Y₄CoSn₈ (Pmm2) by r²SCAN => calculated bandgap 0.00 eV
ScInO₃ (R-3) by HSE06 => calculated bandgap 4.88 eV
CuMg2V2O8 (P21/c) by HSE06 => calculated bandgap 3.58 eV
GeMoO₄ (I4₁md) by HSE06 => calculated bandgap 0.50 eV
Ga₂Te₂Se (Imm2) by HSE06 => calculated bandgap 1.90 eV [observed: Ga2Te2Se (defect zincblende, vacancies without long-range order, F-43m): band gap = 1.27 eV (optical transmission and reflectance)]
LiPbCl₃ (R3c) by HSE06 => calculated bandgap 5.04 eV
2H-silver aluminium oxide by HSE06 => calculated bandgap 2.84 eV [observed: AgAlO2 (Pna21): band gap = 2.95 eV (powder)]
K₂In₂SnO₆ (Cmcm) by r²SCAN => calculated bandgap 2.91 eV